| compound | space group | case | method | remark | result | observed |
|---|---|---|---|---|---|---|
| L21 MnRh2Ti | - | - | r²SCAN | - | volume 14.3 Å³ per atom | - |
| Ga6PAs3Sb2 | P-4m2 | keeping the In6PAs3Sb2 lattice | LDA | - | calculated band-gap energy 0.00 eV | - |
| InAl3BP5 | R3m | - | r²SCAN | - | E_form -0.40 eV atom⁻¹ | - |
| full-Heusler LiPd2Ge | - | - | GGA-PBEsol | without LO-TO splitting | top zone-centre optical mode 407 cm⁻¹ | - |
| KNaMg2Ge4O10F2 | C2/m | - | GGA-PBEsol | - | Debye temperature derived from elastic moduli 358.2 K | - |
| SnPbSeTe | P6_3mc | - | r2SCAN+rVV10 | - | calculated density 5.829 g/cc; mean nearest-neighbour distance 2.853 Å; unit cell dimension a 4.084 Å; unit-cell parameter c 21.01 Å; avg. NN distance at the Pb site (3 neighbors) 2.809 Å | - |
| SnCdTe2 | P3m1 | - | r2SCAN+rVV10 | - | lowest zone-center optical phonon frequency (negative if imaginary) 16.34 cm⁻¹ | - |
| ilmenite-type LiTaO3 | - | - | HSE | - | calculated band-gap energy 6.05 eV | LiTaO3 (R3c): band gap = 4.8 eV (powder, UV-vis diffuse reflectance) |
| MgLiCuSnS4 | I-4 | - | GGA-PBEsol | doubtful | mean electronic dielectric constant ε∞ 6.624; zero-frequency electronic refractive index (directional average) 2.574 | - |
| RuCu | I4_1/amd | - | GGA-PBEsol | - | elastic stiffness coefficient c13 223.0 GPa; elastic stiffness coefficient c33 343.8 GPa; elastic stiffness coefficient c44 113.8 GPa; Drude plasma energy ħω_p averaged over directions 5.280 eV; Drude ħω_p (ab-plane component) 5.583 eV; unscreened plasma frequency along c 4.616 eV | - |
| Cs2Pd3Se4 | Fmmm | - | HSE | - | E_form -0.94 eV atom⁻¹ | - |
| NbVN2 | Imm2 | -1.2% [001] uniaxial strain | GGA-PBEsol | doubtful | electron-phonon coupling strength λ 0.088; average distance an electron travels between collisions at room temperature 22.79 nm | - |
| GdAgO | P4/nmm | - | PBEsol+SOC | - | magnetic moment per atom 2.31 μ_B/atom | - |
| Au3AgZn2 | P4/mmm | - | GGA-PBEsol | without LO-TO splitting | top zone-centre optical mode 176 cm⁻¹ | - |
| Al4P3As | Amm2 | - | GFN1-xTB (tight binding) | - | lowest zone-center optical phonon frequency (negative if imaginary) 68.58 cm⁻¹ | - |
| CsRb2CeCl6 | R3 | - | GGA-PBEsol | - | bulk elastic modulus 14 GPa | - |
| MgBeGe2As4 | I-4 | on the lattice of MgBeSi2As4 | r²SCAN | - | calculated band-gap energy 0.96 eV | - |
| Ga2AlN3 | P3m1 | +3% [0001] uniaxial strain, lateral dimensions fixed | DD-r2SCANH | - | calculated minimum direct band gap 3.773 eV | Ga2AlN3 (alloy, P63mc): band gap = 4.09 eV (film, photoluminescence peak) |
| InAlBAs3 | Cm | - | GGA-PBEsol | without LO-TO splitting | top zone-centre optical mode 600 cm⁻¹ | - |
| MgCdSe2 | R3m | - | vdW-DF2 | - | volume 30.0 Å³ per atom | - |
| AgAlSiTe4 | I-4 | - | PET-MAD-S 1.6+D3(BJ) (machine-learned potential) | - | volume 30.1 Å³ per atom | - |
| D019 MoCo3 | - | - | r²SCAN | - | unit cell dimension a 5.047 Å; unit-cell parameter c 4.112 Å; calculated density 9.985 g/cc; mean nearest-neighbour distance 2.483 Å | a = 5.13 Å (Ni3Sn type) |
| Sc2Ru3Ga | Cmmm | keeping the Sc2Ru3Sn lattice | r2SCAN+SOC | - | calculated band-gap energy 0.00 eV | - |
| Al5P2AsBi2 | I-4m2 | - | evGW0@r2SCAN | - | calculated minimum direct band gap 1.074 eV | - |